TlIn5S7 (P21/m): theory against experiment

Volume. Calculations give 23.66 Å³/atom with r2SCAN and 23.14 Å³/atom with r2SCAN+rVV10. In the lab it is 23.05 Å³/atom (diffraction).